DFT results

ζ-dimanganese nitride was studied in PBE, where its atomic volume equals 9.8 A^3/atom.

Within GFN1-xTB (tight binding), In5AlN6 (space group P31m) is found to have an atomic volume of 16.5 A^3/atom.

antimony telluride (Sb2Te3) (space group R-3m) was studied in CHGNet 0.3.0+D3(BJ) (machine-learned potential), where its atomic volume equals 31.6 A^3/atom. When Sb2Te3 (R-3m) is measured, the volume is 31.97 Å³/atom (302 K, diffraction).

BaAl2SnO6 (space group R32) was studied in rigid-ion Morse (force field), where its atomic volume equals 11.1 A^3/atom.

Mo3VS8 (space group Imm2) (+1.5% uniaxial strain along [001]) was studied in LDA, where its atomic volume equals 16.7 A^3/atom.

Within PET-MAD-S 1.6 (machine-learned potential), Li2MgSnGe2 (space group R3m) (+1.6% biaxial strain in the (0001) plane) is found to have an atomic volume of 21.6 A^3/atom.

ordered Mg0.5Hg0.5F2 (space group Cmmm) (+0.8% equibiaxial strain in (100)) was studied in LDA, where its atomic volume equals 13.3 A^3/atom.

Within SevenNet-0+D3(BJ) (machine-learned potential), Al4Sb3Bi (space group P-4m2) is found to have an atomic volume of 29.9 A^3/atom.

gallium (Ga) (space group Fm-3m) was studied in r²SCAN, where its atomic volume equals 17.8 A^3/atom. Experiment gives Ga (Cmcm) a volume of 18.63 Å³/atom (220 K, diffraction).

Within PBEsol, calcite-type vanadium borate (+1.2% equibiaxial strain in (0001)) is found to have an atomic volume of 8.9 A^3/atom. In experiments on unstrained VBO3 (R-3c), the volume is 8.64 Å³/atom (diffraction).

Within PET-OMAD-S (machine-learned potential), Pt7Cu (space group Fm-3m) is found to have an atomic volume of 14.6 A^3/atom. In the lab, Pt7Cu (Fm-3m) shows a volume of 14.77 Å³/atom (diffraction).

Within Stillinger-Weber (force field), ordered HgS0.6Se0.4 (space group R3m) is found to have an atomic volume of 26.3 A^3/atom.